First-principles data

1. Sc₂ZnSb (space group No. 38): HISS+SOC calculated bandgap 0.00 eV
2. HfZr₄ (space group No. 71), -1% biaxial strain in the (010) plane: HSE cell volume per atom 22.7 Å³/atom
3. SnGe4 (space group Imma): PET-OMat-S (machine-learned potential) Debye temperature from elastic constants 279.4 K
4. Be₂Zn₃CdSe₂Te₄ (space group No. 5): HSE minimum first-shell distance around Be 2.352 Å, longest Be–neighbour distance in the first coordination sphere 2.469 Å
5. SrCaMgBiSb (space group No. 36): GGA-PBEsol lowest q = 0 optical phonon frequency ν_opt (minus sign if imaginary) 46.11 1/cm, Tr(κL)/3 at 300 K 1.522 W/(m K), isotropic average of the lattice thermal conductivity tensor at 300 K in the absence of isotopic disorder 1.538 W/(m K)
6. Ti₃Mo (space group No. 71): GGA-PBEsol bulk modulus 138 GPa
7. SrMgO₂ (space group No. 152): MACE-MPA-0 (machine-learned potential) cell volume per atom 15.7 Å³/atom
8. Ti₃MoN₄ (space group No. 187): PET-OMAD-S (machine-learned potential) lowest q = 0 optical phonon frequency ν_opt (minus sign if imaginary) 254.3 1/cm
9. MoSi2 (space group Cmcm): HSEsol density of states N(E) averaged over approximately EF ± 0.2 eV 0.277 states/eV per atom
10. In₃BN₂SbP (space group No. 8): GGA-PBEsol (remark: without LO-TO splitting) maximum zone-center phonon frequency (no LO-TO splitting) 841 1/cm
11. Ca₃MgO (space group No. 221): DFT-LDA density of states N(E) averaged over approximately EF ± 0.2 eV 0.641 states/eV per atom
12. CdZn₃S₃Se (space group No. 160), +1.5% shear strain between [0001] and [11-20]: GGA-PBEsol lowest q = 0 optical phonon frequency ν_opt (minus sign if imaginary) 41.14 1/cm
13. Rb₂PBr₅ (space group No. 107): BLYP+D3(BJ) C13 13.84 GPa, C33 24.08 GPa, C44 12.28 GPa, Poisson's ratio (Voigt–Reuss–Hill average) 0.275, longitudinal sound velocity vl (polycrystalline) 2.832 km s⁻¹, isotropic aggregate VS 1.578 km s⁻¹
14. SrHfV₂O₈ (space group No. 164): GGA-PBEsol cell volume per atom 15.4 Å³/atom
15. In₂CuGa₃O₆ (space group No. 12): PBEsol+DMFT long-time d-shell moment in the paramagnet (maximum over sites) 0.013 Bohr magnetons, maximum instantaneous local moment of a d shell 0.305 Bohr magnetons, quasiparticle mass enhancement 1.001
16. Ni₂PtAl₃ (space group No. 65), on the lattice of Ni2CuAl3: r2SCAN+rVV10 calculated bandgap 0.00 eV
17. LiNbO3-type lithium tantalate, -3% uniaxial strain along [0001]: r²SCAN mean transverse strain ε_trans 0.901 %
18. MgIrPtZn (space group No. 216): MACE-MPA-0 (machine-learned potential) longitudinal sound velocity vl (polycrystalline) 4.177 km s⁻¹, isotropic aggregate VS 2.014 km s⁻¹, Debye temperature from elastic constants 275.2 K
19. HgPb₂Sn₃Te₆ (space group No. 12): DFT-LDA density of states N(E) averaged over approximately EF ± 0.4 eV 0.314 states/eV per atom
20. Cs₃AuO (cesium auride oxide) (space group No. 221): DFT-LDA formation energy from the elements -0.75 eV/atom
21. Mn2CoGa (space group F-43m), +1.2% biaxial strain in the (001) plane: GGA-PBEsol (remark: doubtful) magnetization M 0.50 μ_B/atom [experiment: Mn2CoGa (F-43m): net moment 0.512 μB/atom (at 2 K, by magnetometry, on a single crystal)]
22. CuBS2 (space group I-42d), +2.25% biaxial strain in the (100) plane: PET-OMAD-S (machine-learned potential) energy relative to the unstrained structure 7.476 meV atom⁻¹, mean in-plane normal stress in the tension-positive convention 3.845 GPa
23. KRb₃Pt₂H₄ (space group No. 115), -0.8% uniaxial strain along [100]: PET-MAD-S 1.6 (machine-learned potential) energy relative to the unstrained structure 0.129 meV atom⁻¹, tension-positive uniaxial stress -0.225 GPa
24. Ti₂PtLiIn₂ (space group No. 187): MACE-MPA-0 (machine-learned potential) Voigt–Reuss–Hill shear modulus 43.36 GPa, E_VRH 113.4 GPa, C11 197.7 GPa, C12 93.50 GPa, C13 48.01 GPa, C33 137.4 GPa